Simulation summary

GLLB-SC run on C18H16N4O2 [P-1] finished: computed band gap = 2.42 eV
HSE06 run on Cd2InBiO6 [R3] finished: computed band gap = 1.41 eV
DD-r²SCANH run on CsRhS2 (cesium rhodium sulfide) [No. 160] finished: computed band gap = 2.14 eV
HSE06 run on La4ZnPdN4 (lanthanum zinc palladium nitride) [No. 65] finished: computed band gap = 0.00 eV
PBEsol run on PbCoS2 [P4/nmm], spins alternating (110) planes finished: computed band gap = 0.00 eV
HISS run on C10H8N2S2 [No. 14] finished: computed band gap = 4.09 eV
HSE06 run on PbSnTe2 (lead tin telluride) [No. 47] finished: computed band gap = 0.52 eV
HSE06 run on Ga2Sb2SeTe5 [No. 1], constrained to the Ga2Al2Te5Se lattice finished: computed band gap = 0.74 eV
HSE12s run on NbCuAl [Imma] finished: computed band gap = 0.00 eV
HSE06 run on Fe5Al2Si (iron aluminum silicide) [No. 69] finished: computed band gap = 0.00 eV
HSE06@PBE run on rosiaite-type lead metaantimonate, under 2.5 GPa finished: computed band gap = 3.18 eV [experimental value: PbSb2O6 (P-31m) at ambient pressure: band gap = 3.54 eV (powder, UV-vis diffuse reflectance)]
rSCAN run on stannite-type copper zinc germanium sulfide, [001] axis strained uniaxially by +1% finished: computed band gap = 0.84 eV [experimental value: unstrained Cu2ZnGeS4 (stannite, I-42m): band gap = 2.25 eV (300 K, direct)]
HSE12s run on AgAl2LiSe8Sn2 [No. 44] finished: computed band gap = 0.81 eV
LDA run on CBr4 [C2/c], at 8 GPa finished: computed band gap = 2.11 eV
r2SCAN run on Fe-Pd-Ni compound Fe5PdNi6 [No. 65], [100] axis strained uniaxially by -3% finished: computed band gap = 0.00 eV
PBEsol run on pyrite-type cobalt phosphosulfide finished: computed band gap = 1.12 eV [experimental value: CoPS (pyrite-type derivative, tetragonal): band gap = 0.4 eV (298 K)]